Computed values

Compound, Space group, Case, Theory, Remark, Atomic volume [Å^3/atom], observed
La2O2Te, I4/mmm, +2% biaxial strain in the (001) plane, PET-OMat-S (machine-learned potential), -, 23.3, unstrained La2O2Te (I4/mmm): volume = 22.26 Å³/atom (diffraction)
wurtzite Si₀.₅Ge₀.₅, -, -, GGA-PBE, -, 22.1, -
Co₇Ti₄Ge₆, Im-3m, P = 8 GPa, MACE-MPA-0 (machine-learned potential), -, 12.7, -
cubic BaTiO3, Pm-3m, +1.2% biaxial strain in the (001) plane, GGA-PBEsol, -, 12.7, unstrained BaTiO3 (Pm-3m): volume = 12.86 Å³/atom (diffraction)
silicon-XII, -, "(0001) biaxial strain, ε = +0.5%", SCC-DFTB (tight binding), -, 18.3, unstrained Si (Fd-3m): volume = 20.02 Å³/atom (diffraction)
stishovite (SiO2), P42/mnm, -, LDA, -, 7.7, volume = 7.75 Å³/atom (diffraction)
Sn₂TlLiAs₄, I-4, P = 3 GPa, GGA-PBE, -, 26.8, -
Ta₄Fe₃O₁₃, Cm, -, PBE+U, -, 14.9, -
Hf₄Co₄Si₇, I4/mmm, "(001) biaxial strain, ε = +3%", SevenNet-0 (machine-learned potential), -, 14.4, -
HfSn3S3Se5, Pm, -, PBE+D3(BJ), -, 24.3, -
SnAl, P-6m2, under uniaxial strain of -3% in the [0001] direction, PET-OMAD-S (machine-learned potential), -, 24.0, -
fcc copper, -, -, PET-OMat-S (machine-learned potential), -, 11.8, volume = 11.83 Å³/atom (diffraction)
Y₄Sb₂Te₃, P-43m, P = 2 GPa, PET-OMat-S (machine-learned potential), -, 38.5, -
Ti₂LaKO₆, Amm2, under uniaxial strain of -1% in the [001] direction, MACE-MPA-0+D3(BJ) (machine-learned potential), doubtful, 11.9, -
FePtPdNi, Pmmm, -, MACE-MPA-0 (machine-learned potential), -, 13.7, -
In3PAsSb, Imm2, -, r²SCAN+D3(BJ), -, 29.2, -
MoMnSr₂O₆, Fm-3m, P = 2 GPa, GGA-PBEsol, -, 11.3, MoMnSr2O6 (P21/c) at ambient pressure: volume = 12.81 Å³/atom (diffraction)
MgZn3O4, P3m1, -1.2% biaxial strain in the (11-20) plane, GGA-PBEsol, -, 11.7, -
ordered Sn₀.₅Ge₀.₂₅Si₀.₂₅, P-4m2, -, PBE+D3, -, 28.5, -
ordered Zr₀.₅Ti₀.₅S₂, Pmmn, -, GGA-PBE, doubtful, 25.9, -
Pt2Pd4GeSi2, Amm2, -1.6% uniaxial strain along [001], SevenNet-l3i5 (machine-learned potential), -, 15.0, -
Sc2AlN3, C2/m, C2/m order with 39% unlike pairs, PET-OMAD-S+D3(BJ) (machine-learned potential), -, 10.0, -
cubic HfO2, Fm-3m, at 6 GPa, r²SCAN, -, 10.4, HfO2 (Fm-3m) at ambient pressure: volume = 11.15 Å³/atom (diffraction)
rutile SnO2, P42/mnm, -, AM05, -, 12.6, volume = 11.92 Å³/atom (diffraction)